Simulation summary

| crystal | space group | system | observed | theory | cell volume per atom [Å³/atom] |
|---|---|---|---|---|---|
| Cu3PS4 | No. 121 | - | Cu3PS4 (Pmn21): volume 17.52 Å³/atom (diffraction) | PET-OMat-S (machine-learned potential) | 17.5 |
| Ca6SnSiO2 | No. 123 | (110) in-plane biaxial strain of -2.4% | - | DFT-PBEsol | 20.3 |
| beta-AgAlO2 | - | - | volume 12.73 Å³/atom (diffraction) | DFT (r2SCAN) | 12.7 |
| BaCaScNbO6 | R3 | - | - | DFT (r2SCAN) | 13.4 |
| Ti3Co4Al | No. 123 | - | - | EAM (force field) | 14.0 |
| In6BSb7 | No. 146 | - | - | HISS | 31.3 |
| alpha-CdSO4 | - | - | volume 12.12 Å³/atom (diffraction) | MACE-MPA-0 (machine-learned potential) | 12.8 |
| Ta2Co | No. 140 | - | volume 15.49 Å³/atom (diffraction) | PET-OMAD-S (machine-learned potential) | 15.1 |